{"formula": "GeSSe", "sg": "No. 7", "xc": "PET-OMAD-S (machine-learned potential)", "mean atomic volume [Å³/atom]": 25.1}
{"formula": "BiSb3S6", "case": "sheet", "xc": "PBE", "remark": "doubtful", "electron affinity (EA) [eV]": 5.13}
{"formula": "D022 Al3Ti", "xc": "PBE", "density of electronic states g(E) within roughly 0.2 eV on either side of the Fermi level [states/eV per atom]": 0.433, "average vF [10⁵ m/s]": 4.639}
{"formula": "beta-MoSi2", "sg": "P6222", "expt.": "MoSi2 (I4/mmm): highest zone-centre phonon 440 cm⁻¹ (Raman scattering)", "xc": "r2SCAN", "remark": "without LO-TO splitting", "highest optical phonon frequency at Γ [1/cm]": 418}
{"formula": "Co2Si", "sg": "No. 189", "case": "at the lattice parameters of Pt2Si", "xc": "PBEsol", "mean nearest-neighbour distance [Å]": 2.467, "average first-shell bond length around the Co site [Å]": 2.678}
{"formula": "Cu2Ni2Co", "sg": "No. 166", "xc": "PET-OMat-S (machine-learned potential)", "mean atomic volume [Å³/atom]": 11.2}
{"formula": "Sr5OSe4", "sg": "No. 139", "xc": "MACE-MPA-0 (machine-learned potential)", "mean atomic volume [Å³/atom]": 29.0}
{"formula": "AlB5P6", "sg": "No. 189", "case": "at a pressure of 4 GPa", "xc": "GFN1-xTB (tight binding)", "density of electronic states g(E) within roughly 0.4 eV on either side of the Fermi level [states/eV per atom]": 0.087}
{"formula": "MoTi4C2N3", "sg": "No. 160", "xc": "TPSS", "density of electronic states g(E) within roughly 0.2 eV on either side of the Fermi level [states/eV per atom]": 0.428}
{"formula": "cubic perovskite TaSrO3", "xc": "PBEsol", "remark": "doubtful", "density of electronic states g(E) within roughly 0.2 eV on either side of the Fermi level [states/eV per atom]": 0.224}
{"formula": "SnTiSr2O6", "sg": "No. 225", "xc": "PET-OMat-S (machine-learned potential)", "remark": "without LO-TO splitting", "highest optical phonon frequency at Γ [1/cm]": 794}
{"formula": "Pb2ZrSnSe6", "sg": "Cm", "xc": "GW (G₀W₀@PBE)", "calculated Eg [eV]": 1.37}
{"formula": "ScGdS3", "sg": "No. 62", "expt.": "volume 21.24 Å³/atom (diffraction)", "xc": "PBE+U", "mean atomic volume [Å³/atom]": 21.8}
{"formula": "Mg2TiSiO6", "sg": "R3", "case": "+1.6% biaxial strain in the (10-10) plane", "xc": "HSE06", "calculated Eg [eV]": 5.12}
{"formula": "Sn2Ge5Si", "sg": "No. 160", "case": "-3% (0001) biaxial strain", "xc": "GFN1-xTB (tight binding)", "mean atomic volume [Å³/atom]": 25.2}
{"formula": "tetragonal BaTiO3", "sg": "P4mm", "case": "on the lattice of PbTiO3", "xc": "PBEsol", "mean nearest-neighbour distance [Å]": 2.058, "⟨dNN⟩ (Ba site, 8-fold coordination) [Å]": 2.757}
{"formula": "Ti2NbHfO8", "sg": "No. 12", "xc": "WC", "magnetization M [Bohr magnetons per atom]": 0.06}
{"formula": "SiS2", "sg": "No. 14", "case": "+1.5% (100) biaxial strain", "expt.": "unstrained SiS2 (I-42d): volume 21.34 Å³/atom (diffraction)", "xc": "PET-OMAD-S+D3(BJ) (machine-learned potential)", "mean atomic volume [Å³/atom]": 21.4}
{"formula": "SnPdAuBi", "sg": "No. 156", "xc": "PBEsol", "ΔHf [eV atom⁻¹]": -0.28}
{"formula": "antiperovskite ZnFe3C", "xc": "SevenNet-l3i5 (machine-learned potential)", "mean atomic volume [Å³/atom]": 10.7}
{"formula": "PtSe2", "case": "sheet, in-plane εxx = εyy = +3%", "xc": "PBEsol", "lowest Γ-point phonon frequency excluding acoustic modes (imaginary reported as negative) [1/cm]": 174.0}
{"formula": "ZrNbC2", "sg": "R-3m", "xc": "PBEsol", "ρ [g cm⁻³]": 7.354, "mean nearest-neighbour distance [Å]": 2.256, "cell length a [Å]": 3.210, "c-axis lattice parameter [Å]": 15.80, "⟨dNN⟩ (Zr site, 6-fold coordination) [Å]": 2.309}
{"formula": "monoclinic HfO2", "sg": "No. 14", "case": "(001)-plane biaxial strain: +2.4%, cell clamped out of plane", "expt.": "unstrained HfO2 (monoclinic, P21/c): band gap 5.7 eV", "xc": "HSE06@PBE", "calculated Eg [eV]": 5.86}
{"formula": "Nb6AsP5", "sg": "No. 44", "case": "+0.8% strain applied along the [010] axis", "xc": "MACE-MPA-0 (machine-learned potential)", "mean atomic volume [Å³/atom]": 15.9}
{"formula": "Pd4PtCo4Fe3", "sg": "No. 25", "case": "-2.25% (010) biaxial strain", "xc": "WC", "magnetization M [Bohr magnetons per atom]": 1.44}
{"formula": "AlIn2N3", "sg": "No. 156", "case": "-2% (0001) biaxial strain", "xc": "PBEsol+D3", "E(ε) − E(0) [meV per atom]": 9.609, "average in-plane stress (σxx + σyy)/2 (tensile > 0) [GPa]": -5.759}
{"formula": "MnRuBa2O6", "sg": "No. 12", "xc": "PBE+U", "magnetization M [Bohr magnetons per atom]": 0.17}
{"formula": "Zn5S3Se2", "sg": "No. 160", "case": "under +3% shear between [0001] and [1-100]", "xc": "PBEsol", "hole effective mass (harmonic mean over directions) [m_e]": 0.328, "E(ε) − E(0) [meV per atom]": 1.542, "tangential stress [GPa]": 0.805}
{"formula": "Mg4SSe2Te", "sg": "No. 6", "xc": "PET-OMat-S (machine-learned potential)", "remark": "without LO-TO splitting", "highest optical phonon frequency at Γ [1/cm]": 312}
{"formula": "BaPbTiSnO6", "sg": "Ama2", "xc": "LAK", "remark": "doubtful", "hole effective mass (harmonic mean over directions) [m_e]": 1.423}
{"formula": "AlN", "sg": "Fm-3m", "case": "+2% uniaxial strain along [111], other dimensions held", "xc": "SevenNet-l3i5 (machine-learned potential)", "lowest Γ-point phonon frequency excluding acoustic modes (imaginary reported as negative) [1/cm]": 354.8}
{"formula": "YSc2InN4", "sg": "R3m", "xc": "MACE-MPA-0+D3(BJ) (machine-learned potential)", "polycrystalline shear modulus in the Voigt-Reuss-Hill approximation [GPa]": 123.4, "Hill-averaged Young's modulus [GPa]": 302.5, "C11 [GPa]": 372.6, "C12 [GPa]": 109.7, "C13 [GPa]": 92.97, "C33 [GPa]": 324.3}